Computed values

## 19H-SiC
SevenNet-l3i5+D3(BJ) (machine-learned potential) results
volume: 10.3 Å³/atom
expt.: volume 10.34 Å³/atom (diffraction)